Simulation summary

According to PBEsol, MnCoNi (space group I4mm) (remark: not the ground state) has a volume of 10.9 Å3/atom.
At the optB86b-vdW level, hcp Ag shows a volume of 17.2 Å3/atom. Measurements on Ag (P63/mmc) find a volume of 17.81 Å³/atom (diffraction).
At the PET-OMAD-S (machine-learned potential) level, CdInAlO4 (space group R3m) (-1% uniaxial strain along [0001]) shows a volume of 12.2 Å3/atom.
According to MACE-MPA-0 (machine-learned potential), InGa3N4 (space group P-6m2) has a volume of 12.5 Å3/atom.